DFT results

3R β-CuCNS [#160], tin substituting for sulfur, 1/8 substitution by PBEsol → calculated largest spacing between adjacent energy levels near the Fermi level 0.734 eV, calculated E_LUMO − E_HOMO 0.000 eV [measured: undoped CuCNS (beta, hexagonal (rhombohedral), R3m): band gap = 3.6 eV (powder, UV-visible absorption)]
InSbSeTe2 [R-3m], sheet, 1 layer by SevenNet-l3i5+D3(BJ) (machine-learned potential) → cleavage energy 0.41 J/m2
Ta4MnNb5Ni2 [C2/m] by PBEsol → cell volume per atom 16.1 Å^3/atom
IrRh2Co5 [I4/mmm] by PBEsol → net spin moment 1.04 μB per atom
Cu1 Ti1 W1 [#129] by HSE06 → calculated band gap 0.00 eV
Ag4 O5 Te1 (001) [#87], film thickness 5.9 Å by r2SCAN → VBM depth below vacuum 5.11 eV
ScV2Ga4 [I4/mmm], (101) surface, 12.0 Å film by HSE06 (remark: doubtful: it includes the strain energy of another functional's geometry) → γ_surf 1.70 J/m2
Al1 In1 Te3 (010) [#14], film thickness 12.2 Å by mBEEF (remark: doubtful: it includes the strain energy of another functional's geometry) → γ_surf 0.15 J/m2